Crystal	Symmetry	Case	expt.	Theory	Remark	Result
Ba2PbF6	Immm	(010) biaxial strain, ε = +0.8%	-	HSE06	-	lattice parameter a 4.372 Å; lattice constant b 6.078 Å; unit cell dimension c 13.06 Å; D_calc 5.701 g cm⁻³; nearest-neighbor distance averaged over all atoms 2.620 Å; min. Pb–1NN distance 2.595 Å
Cs2AgAuTiS4	C222	pressurized to 2 GPa	-	r²SCAN	-	lattice parameter a 5.859 Å; lattice constant b 13.53 Å; unit cell dimension c 5.962 Å; D_calc 5.249 g cm⁻³; nearest-neighbor distance averaged over all atoms 2.597 Å; min. Ag–1NN distance 2.534 Å
Sr2PdCu	R3m	(11-20) biaxial strain, ε = -2%	-	r²SCAN	-	lattice parameter a 4.321 Å; unit cell dimension c 22.95 Å; D_calc 4.559 g cm⁻³; nearest-neighbor distance averaged over all atoms 2.820 Å; min. Pd–1NN distance 2.502 Å; distance from palladium to the furthest atom in its first coordination sphere 2.523 Å
La2CoSn	R3m	(11-20) biaxial strain, ε = -0.8%	-	r²SCAN	-	lattice parameter a 4.599 Å; unit cell dimension c 16.45 Å; D_calc 7.476 g cm⁻³; nearest-neighbor distance averaged over all atoms 2.877 Å; min. La–1NN distance 3.010 Å; distance from lanthanum to the furthest atom in its first coordination sphere 3.708 Å
wurtzite MgTe	P6_3mc	uniaxial [11-20] strain of -3%	unstrained MgTe (wurtzite, P63mc): a = 4.529, c = 7.345 Å, density = 3.85 g/cm³	r²SCAN	-	lattice parameter a 4.587 Å; unit cell dimension c 7.504 Å; D_calc 3.773 g cm⁻³; nearest-neighbor distance averaged over all atoms 2.783 Å; min. Mg–1NN distance 2.783 Å; distance from magnesium to the furthest atom in its first coordination sphere 2.801 Å
Rb2HfCl2I4	C2/m	-	-	HSE06	-	lattice parameter a 13.19 Å; lattice constant b 8.270 Å; unit cell dimension c 6.841 Å; D_calc 4.214 g cm⁻³; nearest-neighbor distance averaged over all atoms 2.867 Å; conventional-cell β 101.5 °
pyrite-type SiO2	Pa-3	-	SiO2 (γ-tridymite (orthorhombic)): density = 2.26 g/cm³ (293 K)	r²SCAN	-	lattice parameter a 4.443 Å; D_calc 4.550 g cm⁻³; nearest-neighbor distance averaged over all atoms 1.816 Å; min. Si–1NN distance 1.816 Å; distance from silicon to the furthest atom in its first coordination sphere 1.816 Å
BaMgAsBr	P4/nmm	-	-	r²SCAN	-	lattice parameter a 4.769 Å; unit cell dimension c 10.38 Å; D_calc 4.452 g cm⁻³; nearest-neighbor distance averaged over all atoms 2.965 Å; min. Br–1NN distance 3.190 Å; distance from bromine to the furthest atom in its first coordination sphere 3.372 Å
Ba2RuZnO6	Fm-3m	uniaxial [111] strain of -1%	-	r²SCAN	not the ground state	lattice parameter a 8.055 Å; D_calc 6.827 g cm⁻³; nearest-neighbor distance averaged over all atoms 2.125 Å; min. O–1NN distance 1.926 Å; distance from oxygen to the furthest atom in its first coordination sphere 2.101 Å; average Poisson strain 0.256 %
SrCu2Te2	I4/mmm	-	-	HSE06	-	lattice parameter a 4.177 Å; unit cell dimension c 14.18 Å; D_calc 6.307 g cm⁻³; nearest-neighbor distance averaged over all atoms 2.842 Å; min. Cu–1NN distance 2.678 Å; distance from copper to the furthest atom in its first coordination sphere 2.954 Å
GeSb2SeTe3	R3m	-	-	r2SCAN+rVV10	-	lattice parameter a 4.187 Å; unit cell dimension c 41.12 Å; D_calc 6.207 g cm⁻³; nearest-neighbor distance averaged over all atoms 2.909 Å
Sc3Pt2Au	P4/mmm	-	-	r²SCAN	-	lattice parameter a 3.304 Å; unit cell dimension c 10.03 Å; D_calc 10.95 g cm⁻³; nearest-neighbor distance averaged over all atoms 2.860 Å
Pb5SnS5Te	P3m1	-2% biaxial strain in the (11-20) plane	-	r2SCAN+rVV10	-	lattice parameter a 4.088 Å; unit cell dimension c 22.40 Å; D_calc 7.251 g cm⁻³; nearest-neighbor distance averaged over all atoms 2.867 Å; min. S–1NN distance 2.836 Å; distance from sulfur to the furthest atom in its first coordination sphere 3.188 Å
Ag2O	Fm-3m	-	Ag2O (cubic, Pn-3m): density = 7.22 g/cm³ (298 K)	r²SCAN	-	lattice parameter a 5.702 Å; D_calc 8.302 g cm⁻³; nearest-neighbor distance averaged over all atoms 2.469 Å; mean bond length at the Ag site for 4-fold coordination 2.469 Å
Ir	-	-	a = 3.839 Å (293 K), density = 22.4 g/cm³ (fcc, 293 K)	r²SCAN	-	lattice parameter a 3.844 Å; D_calc 22.48 g cm⁻³; nearest-neighbor distance averaged over all atoms 2.718 Å; min. Ir–1NN distance 2.718 Å; distance from iridium to the furthest atom in its first coordination sphere 2.718 Å
B7N5P2	I-4m2	-	-	r²SCAN	-	lattice parameter a 2.750 Å; unit cell dimension c 27.37 Å; D_calc 3.333 g cm⁻³; nearest-neighbor distance averaged over all atoms 1.659 Å; min. N–1NN distance 1.625 Å; distance from nitrogen to the furthest atom in its first coordination sphere 1.628 Å
Hf2ZrS4Te2	P3m1	pressurized to 1 GPa	-	r2SCAN+D3(BJ)	-	lattice parameter a 3.719 Å; unit cell dimension c 18.28 Å; D_calc 6.308 g cm⁻³; nearest-neighbor distance averaged over all atoms 2.616 Å; min. S–1NN distance 2.518 Å; distance from sulfur to the furthest atom in its first coordination sphere 2.561 Å
t-ZrO2	-	pressurized to 15 GPa	ZrO2 (P42/nmc) at ambient pressure: a = 3.596, c = 5.177 Å (diffraction); ZrO2 (tetragonal, P42/nmc) at ambient pressure: density = 6.1 g/cm³ (theoretical density)	r²SCAN	-	lattice parameter a 3.539 Å; unit cell dimension c 5.062 Å; D_calc 6.455 g cm⁻³; nearest-neighbor distance averaged over all atoms 2.073 Å; min. O–1NN distance 2.073 Å; distance from oxygen to the furthest atom in its first coordination sphere 2.073 Å
CaLa2Co2	P2/m	-	-	r²SCAN	-	lattice parameter a 3.895 Å; lattice constant b 3.969 Å; unit cell dimension c 9.019 Å; D_calc 5.314 g cm⁻³; nearest-neighbor distance averaged over all atoms 2.859 Å; mean bond length at the Co site for 9-fold coordination 2.906 Å
Al4P2AsSb	R3m	at 4 GPa	-	r²SCAN	-	lattice parameter a 3.960 Å; unit cell dimension c 39.00 Å; D_calc 3.447 g cm⁻³; nearest-neighbor distance averaged over all atoms 2.389 Å; min. Sb–1NN distance 2.533 Å; distance from antimony to the furthest atom in its first coordination sphere 2.609 Å
hexagonal BaBr2	P-62m	-	BaBr2 (Pnma): density = 4.78 g/cm³ (298 K)	r²SCAN	-	lattice parameter a 8.543 Å; unit cell dimension c 4.882 Å; D_calc 4.797 g cm⁻³; nearest-neighbor distance averaged over all atoms 3.322 Å; mean bond length at the Br site for 4-fold coordination 3.397 Å
NiAl3	Pmmm	-	NiAl3 (ε, Pnma): density = 3.95 g/cm³	r²SCAN	-	lattice parameter a 2.775 Å; lattice constant b 3.621 Å; unit cell dimension c 5.483 Å; D_calc 4.207 g cm⁻³; nearest-neighbor distance averaged over all atoms 2.612 Å
ZrSnO4	Cmmm	pressurized to 8 GPa	-	HSE06	-	lattice parameter a 6.687 Å; lattice constant b 6.754 Å; unit cell dimension c 3.187 Å; D_calc 6.321 g cm⁻³; nearest-neighbor distance averaged over all atoms 2.044 Å; min. Zr–1NN distance 2.066 Å
MgCdSTe	Pmm2	(001) biaxial strain, ε = -3%	-	r²SCAN	-	lattice parameter a 4.218 Å; lattice constant b 4.244 Å; unit cell dimension c 6.317 Å; D_calc 4.352 g cm⁻³; nearest-neighbor distance averaged over all atoms 2.568 Å; min. Te–1NN distance 2.747 Å
Li3TaO4	C2/m	(001) biaxial strain, ε = +2%	-	r²SCAN	-	lattice parameter a 10.02 Å; lattice constant b 3.102 Å; unit cell dimension c 5.091 Å; D_calc 5.743 g cm⁻³; nearest-neighbor distance averaged over all atoms 1.982 Å; min. O–1NN distance 1.935 Å
CsSr2O6I	R3	-	-	PBEsol	doubtful	lattice parameter a 6.093 Å; nearest-neighbor distance averaged over all atoms 2.097 Å
MgBiSbF12	P1	(001) biaxial strain, ε = -1.5%	-	r2SCAN+D3(BJ)	-	lattice parameter a 4.927 Å; lattice constant b 5.324 Å; unit cell dimension c 8.724 Å; D_calc 4.964 g cm⁻³; nearest-neighbor distance averaged over all atoms 1.933 Å; min. F–1NN distance 1.851 Å
HfTiSe2Te2	P3m1	-	-	r2SCAN+rVV10	-	lattice parameter a 3.767 Å; unit cell dimension c 12.96 Å; D_calc 6.666 g cm⁻³; nearest-neighbor distance averaged over all atoms 2.680 Å; min. Te–1NN distance 2.807 Å; distance from tellurium to the furthest atom in its first coordination sphere 2.868 Å
AlNbO4	I-4m2	-	-	r²SCAN	-	lattice parameter a 3.803 Å; unit cell dimension c 9.463 Å; D_calc 4.463 g cm⁻³; nearest-neighbor distance averaged over all atoms 1.924 Å
Rb2TeCl4I2	I4/m	-	-	r²SCAN	-	lattice parameter a 7.742 Å; unit cell dimension c 10.97 Å; D_calc 3.507 g cm⁻³; nearest-neighbor distance averaged over all atoms 2.841 Å
ReFeNi	P3m1	-	-	PBEsol	not the ground state	lattice parameter a 2.609 Å; unit cell dimension c 6.181 Å; D_calc 13.71 g cm⁻³; nearest-neighbor distance averaged over all atoms 2.508 Å
GaAlP2	P-4m2	-	-	r²SCAN	-	lattice parameter a 3.864 Å; unit cell dimension c 5.457 Å; D_calc 3.233 g cm⁻³; nearest-neighbor distance averaged over all atoms 2.365 Å; min. Ga–1NN distance 2.367 Å; distance from gallium to the furthest atom in its first coordination sphere 2.367 Å